Computed values

Tl2CuPu3O12 (#12) | DFT (r2SCAN) | atomic volume: 17 Å³ per atom
BiSn3Se6 (P21/m) | r2SCAN+rVV10 | atomic volume: 28 Å³ per atom
KNa2AcI6 (R3) | r2SCAN+rVV10 | atomic volume: 43 Å³ per atom
Hf3Ru2 (P4/mmm) | DFT (r2SCAN) | atomic volume: 18 Å³ per atom
RuOBrCl (#44) | r2SCAN+rVV10 | atomic volume: 19 Å³ per atom
LiGdCu2As2 (#164) | DFT (r2SCAN) | atomic volume: 17 Å³ per atom
Sc2RuGe (P4/mmm) | DFT (r2SCAN) | atomic volume: 17 Å³ per atom
Hf2BiAs (#160) | DFT (r2SCAN) | atomic volume: 22 Å³ per atom
Y4C2BiS (#187) | DFT (r2SCAN) | atomic volume: 21 Å³ per atom
Tb3Ir3Ga8 (Immm) | DFT (r2SCAN) | atomic volume: 18 Å³ per atom
RbPa2Br8 (#2) | r2SCAN+rVV10 | atomic volume: 35 Å³ per atom
TaNbPdPt (#99) | DFT (r2SCAN) | atomic volume: 17 Å³ per atom
PbUHfO6 (#163) | DFT (r2SCAN) | atomic volume: 16 Å³ per atom
TbYSi2O7 (#5) | DFT (r2SCAN) | atomic volume: 13 Å³ per atom
Rb2TaSBr5 (#107) | r2SCAN+rVV10 | atomic volume: 31 Å³ per atom
Y2W2O7(TeO3)2 (#2) | DFT (r2SCAN) | atomic volume: 13 Å³ per atom
CaScPd6 (#123) | DFT (r2SCAN) | atomic volume: 16 Å³ per atom
RhPd3Zn4 (Pmmm) | DFT (r2SCAN) | atomic volume: 14 Å³ per atom
Y4CSe (C2/c) | DFT (r2SCAN) | atomic volume: 26 Å³ per atom
Y3Cu4Si4 (#71) | DFT (r2SCAN) | atomic volume: 17 Å³ per atom
rubidium hexafluoroantimonate (#148) | DFT (r2SCAN) | atomic volume: 16 Å³ per atom
AlHf3N2 (#194) | DFT (r2SCAN) | atomic volume: 14 Å³ per atom
BaSrInWO6 (#15) | r2SCAN+U | atomic volume: 14 Å³ per atom
C3H9Li2NO7S (#2) | r2SCAN+rVV10 | atomic volume: 9 Å³ per atom; vs lab value: volume 9.17 Å³/atom (296 K, diffraction)